First-principles data

| formula | symmetry | case | method | remark | electron affinity χ [eV] | measured |
|---|---|---|---|---|---|---|
| RbKCu2O4 | Amm2 | (010) surface, 4.7 Å film | PW91 | - | 2.15 | - |
| 2H-S₂Sn | - | nanosheet, 2 layers thick | r2SCAN+D3(BJ) | - | 5.15 | S2Sn (P-3m1): electron affinity 4.16 eV (single crystal, 300 K, slight surface contamination, possible band bending, XPS and IPES) |
| HfO₄Ti | I-4m2, no. 119 | (100) surface plane, d_slab = 7.8 Å | GGA-PBEsol | - | 3.85 | - |
| Sb₂SeTe₂ | R3m, no. 160 | nanosheet, 2 layers thick | r2SCAN+D3(BJ) | doubtful | 3.98 | - |
| wurtzite InP | - | (11-20) surface plane, d_slab = 8.4 Å | GGA-PBEsol | - | 4.00 | InP (cubic, F-43m): electron affinity 4.4 eV |
| S₃Sb₂ | Pnma, no. 62 | nanosheet, 2 layers thick | DFT-LDA | - | 4.49 | - |
| SSeSn | Imma, no. 74 | (110) surface plane, d_slab = 13.3 Å | HSE06@PBE | - | 5.15 | - |
| K2NiF4-type Ba₂O₄Sn | - | (001) surface plane, d_slab = 19.8 Å | DFT-LDA | - | 1.37 | - |
| As₄Ga₅P | R3m, no. 160 | (11-20) surface plane, d_slab = 6.0 Å | GGA-PBEsol | - | 4.91 | - |
| In₂PSb | R3m, no. 160 | (11-20) surface plane, d_slab = 6.7 Å | revPBE+D3(BJ) | - | 4.27 | - |
| hexagonal CdS | - | (11-20) surface plane, d_slab = 4.2 Å | GGA-PBE | - | 3.85 | CdS (P63mc): electron affinity 4.66 eV (photoemission ionisation energy minus band gap) |
| Ga₂In₂Se₃Te | Pm, no. 6 | nanosheet, 2 layers thick | HSE06@PBE | doubtful | 3.99 | - |
| 1T-SnSe2 | P-3m1 | sheet, 4 layers | rev-vdW-DF2 | - | 5.53 | SnSe2 (P-3m1): electron affinity 5.18 eV (n-type) |
| Sb₄SeTe₅ | - | neutral Te-site vacancy (site 2 of 3) in a sheet, 20-atom simulation cell | GGA-PBE | doubtful | 4.38 | - |
| GeSb2SeTe3 | R3m | sheet, 1 layer | DFT-LDA | doubtful | 4.45 | - |
| B3 AlP | - | (110) surface plane, d_slab = 5.8 Å | PBE0@PBE | - | 4.70 | - |